{"compound": "Sr3CaSe4", "space_group": "Cmmm", "method": "DFT (r2SCAN)", "formation enthalpy [eV atom⁻¹]": -2.4}
{"compound": "1T-tantalum disulfide", "space_group": "P-3m1, No. 164", "system": "(0001) biaxial strain, ε = +2.4%", "method": "r2SCAN+D3(BJ)", "mean atomic volume [Å^3/atom]": 20, "experimental value": "unstrained TaS2 (Fmm2): volume = 35.06 Å³/atom (diffraction)"}
{"compound": "Zr2MgO5", "space_group": "Cmcm, No. 63", "method": "DFT (PBEsol)", "min. optical phonon freq. at Γ (imag. as negative) [1/cm]": 82.97, "orientationally averaged electronic relative permittivity εr,∞": 4.017, "mean κ_lat (T = 300 K) [W/(m·K)]": 9.041, "directionally averaged lattice thermal conductivity at 300 K without isotope scattering [W/(m·K)]": 9.102, "directionally averaged long-wavelength refractive index": 2.004}
{"compound": "K3Rb3OSe2", "space_group": "Fmm2, No. 42", "method": "BEEF-vdW", "average electron effective mass [m₀]": 0.29}